Computed values

WC predicts that InCdCuO3 (space group P3m1) has a density of states within about 0.2 eV of the Fermi level of 0.365 states/eV per atom.
SevenNet-0 (machine-learned potential) gives NiIrSi2 (space group Pmn21) (remark: doubtful: it relaxed to a cell whose proportions differ from the given one's by over 8%) a volume of 13.4 Å³/atom.
DFT-PBEsol gives inverse perovskite AlTi3N a lowest optical phonon at the zone centre (negative if imaginary) of 181.8 cm⁻¹.
GFN1-xTB (tight binding) predicts that C3Si2 (space group R3m) has a volume of 10.3 Å³/atom.
DFT-PBEsol predicts that GaInNAs (space group Pmm2) (-1% (100) biaxial strain) has a density of states within about 0.2 eV of the Fermi level of 0.211 states/eV per atom, a mean Fermi velocity of 4.499 10⁵ m/s and a mean in-plane stress, positive in tension of -1.325 GPa.
DFT-PBE gives InAlN2 (space group Cm) (+1.6% biaxial strain in the (001) plane, other dimensions held) a calculated smallest direct gap of 1.190 eV. In experiments on Al0.5In0.5N (alloy, wurtzite, P63mc), the optical gap is 2.56 eV (film, sputtered on sapphire, degenerate n-type 10^20-10^21 cm-3, Burstein-Moss shifted).
PET-OMAD-S (machine-learned potential) predicts that Ru3LaSi2 (space group P6/mmm) (+1.2% (0001) biaxial strain) has an energy relative to the unstrained cell of 3.744 meV/atom and a mean in-plane stress, positive in tension of 2.116 GPa.
MS2 gives WZ gallium arsenide (uniaxially strained by +1.2% along [0001]) (remark: without LO-TO splitting) a highest zone-center phonon frequency of 273 cm-1. Experiment gives GaAs (P63mc) a highest zone-centre phonon of 267 cm⁻¹ (nanostructure, Raman scattering at room temperature).
DFT (LDA) gives B2NP (space group P-6m2) (remark: without LO-TO splitting) a highest zone-center phonon frequency of 1382 cm-1.
DFT-PBE predicts that CsAgF3 perovskite (space group I4/mcm) (+3% biaxial strain in the (001) plane) has a strain normal to the (001) plane of -1.493 %.
DFT-r2SCAN gives MgCaGe (space group F-43m) (remark: without LO-TO splitting) a highest zone-center phonon frequency of 229 cm-1.
DFT-PBE gives Zn3Mg5O8 (space group R3m) (+1% (0001) biaxial strain) a calculated smallest direct gap of 1.780 eV.
DFT-PBEsol predicts that CrTaC2 (space group P4/mmm) has a density of states within about 0.2 eV of the Fermi level of 0.605 states/eV per atom, a mean Fermi velocity of 3.098 10⁵ m/s, a spin polarisation near the Fermi level of 46.48 %, a shear modulus (Hill average) of 190.6 GPa, a Young's modulus (Hill average) of 467.6 GPa and an elastic constant C11 of 557.7 GPa.
MACE-MPA-0 (machine-learned potential) gives Ni2CoFe (space group R3m) an elastic constant C11 of 328.3 GPa, an elastic constant C12 of 147.4 GPa, an elastic constant C13 of 88.99 GPa, an elastic constant C33 of 375.6 GPa and an elastic constant C44 of 40.01 GPa.
DFT-PBEsol gives Pd6TaSc (space group P4/mmm) (uniaxially strained by -3% along [110]) a lattice constant a of 3.869 Å, a lattice constant c of 7.967 Å, a density of 12.04 g/cm³, a mean distance to the nearest neighbour of 2.689 Å, a shortest distance from Ta to its first shell of neighbours of 2.689 Å and a longest distance from Ta to its first shell of neighbours of 2.782 Å.
PBE+U gives Hg3NiF8 (space group Cmcm) a largest spin moment on one atom of 1.840 μB.
DFT-PBEsol gives Lu2YF9 (space group P-3m1) a static dielectric constant of 10.4.
PBE+D3(BJ) gives an atomically thin sheet of In4TeSeS2 (remark: doubtful) an ionization energy of 5.58 eV.
PET-OMat-S (machine-learned potential) predicts that zinc-blende AlP (space group F-43m) (+3% biaxial strain in the (111) plane) has a volume of 21.8 Å³/atom.
PBE+D3(BJ) gives SiS2-type beryllium chloride (remark: doubtful) a hole mass (harmonic mean over directions) of 3.104 m_e.
DFT-PBE predicts that Ga2Al3As4Sb (space group R3m) (+1.2% biaxial strain in the (10-10) plane) has an energy relative to the unstrained cell of 2.606 meV/atom and a mean in-plane stress, positive in tension of 1.433 GPa.
PET-OMat-S (machine-learned potential) gives cubic cesium antimonide a volume of 51.0 Å³/atom.
revPBE+D3(BJ) predicts that Al5P3As2 (space group R3m) (remark: doubtful: it includes the strain energy of another functional's geometry) has a formation energy of -0.43 eV/atom.
WC predicts that cubic strontium zirconate (remark: doubtful: it includes the strain energy of another functional's geometry) has an energy relative to the Pnma structure of 58.00 meV/atom.